{"compound": "CdIn4Sb4S", "space_group": "R3m, #160", "method": "r2SCAN+rVV10, at 300 K with vibrations", "vibrationally corrected r²SCAN volume at 300 K [A^3/atom]": 33.06}
{"compound": "X2-scandium monosilicate", "method": "r2SCAN, at 300 K with vibrations", "vibrationally corrected r²SCAN volume at 300 K [A^3/atom]": 11.83}
{"compound": "TiW2Si6", "space_group": "I4/mmm", "method": "r2SCAN, at 300 K with vibrations", "vibrationally corrected r²SCAN volume at 300 K [A^3/atom]": 13.70}
{"compound": "BaNdAl3O7", "space_group": "Cmm2", "method": "r2SCAN, at 300 K with vibrations", "vibrationally corrected r²SCAN volume at 300 K [A^3/atom]": 14.11}
{"compound": "Zr5Al3", "space_group": "I4/mcm", "method": "r2SCAN, at 300 K with vibrations", "vibrationally corrected r²SCAN volume at 300 K [A^3/atom]": 20.90}
{"compound": "YNiSi3", "space_group": "Cmmm, #65", "observed": "YNiSi3 (Amm2): volume = 16.59 Å³/atom (diffraction)", "method": "r2SCAN, at 300 K with vibrations", "vibrationally corrected r²SCAN volume at 300 K [A^3/atom]": 16.42}
{"compound": "KTa3O8", "space_group": "P21/c", "method": "r2SCAN, at 300 K with vibrations", "vibrationally corrected r²SCAN volume at 300 K [A^3/atom]": 13.15}
{"compound": "Ba2LaMn3O7", "space_group": "Pmmm, #47", "method": "r2SCAN, at 300 K with vibrations", "vibrationally corrected r²SCAN volume at 300 K [A^3/atom]": 14.46}
{"compound": "coesite (silicon(IV) oxide)", "observed": "volume = 11.39 Å³/atom (diffraction)", "method": "r2SCAN, at 300 K with vibrations", "vibrationally corrected r²SCAN volume at 300 K [A^3/atom]": 11.54}
{"compound": "La2Ga2Sn3", "space_group": "C2/m, #12", "method": "r2SCAN, at 300 K with vibrations", "vibrationally corrected r²SCAN volume at 300 K [A^3/atom]": 27.91}
{"compound": "α-titanium aluminium carbide 312", "method": "r2SCAN, at 300 K with vibrations", "vibrationally corrected r²SCAN volume at 300 K [A^3/atom]": 12.79}
{"compound": "rocksalt zirconium(III) nitride", "observed": "volume = 11.99 Å³/atom (diffraction)", "method": "r2SCAN, at 300 K with vibrations", "vibrationally corrected r²SCAN volume at 300 K [A^3/atom]": 12.17}
{"compound": "ZnIn2GeN4", "space_group": "I-42m, #121", "method": "r2SCAN, at 300 K with vibrations", "vibrationally corrected r²SCAN volume at 300 K [A^3/atom]": 13.50}
{"compound": "Ba2HfO4", "space_group": "I4/mmm, #139", "method": "r2SCAN, at 300 K with vibrations", "vibrationally corrected r²SCAN volume at 300 K [A^3/atom]": 16.90}
{"compound": "Sc5Si2Te2", "space_group": "Cmcm", "method": "r2SCAN, at 300 K with vibrations", "vibrationally corrected r²SCAN volume at 300 K [A^3/atom]": 22.82}
{"compound": "CaThNb2O8", "space_group": "C2, #5", "method": "r2SCAN, at 300 K with vibrations", "vibrationally corrected r²SCAN volume at 300 K [A^3/atom]": 13.23}
{"compound": "rhombohedral elemental bismuth", "space_group": "R-3m, #166", "observed": "volume = 35.38 Å³/atom (diffraction)", "method": "r2SCAN+rVV10, at 300 K with vibrations", "vibrationally corrected r²SCAN volume at 300 K [A^3/atom]": 35.91}
{"compound": "NiAs-type titanium monoantimonide", "observed": "volume = 22.91 Å³/atom (diffraction)", "method": "r2SCAN+rVV10, at 300 K with vibrations", "vibrationally corrected r²SCAN volume at 300 K [A^3/atom]": 22.00}
{"compound": "CoNiSi", "space_group": "Pnma, #62", "method": "r2SCAN, at 300 K with vibrations", "vibrationally corrected r²SCAN volume at 300 K [A^3/atom]": 10.76}
{"compound": "Sm3Mg4Ga4", "space_group": "Immm, #71", "method": "r2SCAN, at 300 K with vibrations", "vibrationally corrected r²SCAN volume at 300 K [A^3/atom]": 22.76}
{"compound": "Sc4Ir2Pd", "space_group": "R-3m, #166", "method": "r2SCAN, at 300 K with vibrations", "vibrationally corrected r²SCAN volume at 300 K [A^3/atom]": 19.03}
{"compound": "Y4Ir3Ge", "space_group": "Pmm2, #25", "method": "r2SCAN, at 300 K with vibrations", "vibrationally corrected r²SCAN volume at 300 K [A^3/atom]": 22.10}
{"compound": "Y2MgTe4", "space_group": "Fd-3m", "method": "r2SCAN, at 300 K with vibrations", "vibrationally corrected r²SCAN volume at 300 K [A^3/atom]": 35.52}
{"compound": "Zr3Mn4Ge4", "space_group": "Immm, #71", "method": "r2SCAN, at 300 K with vibrations", "vibrationally corrected r²SCAN volume at 300 K [A^3/atom]": 16.86}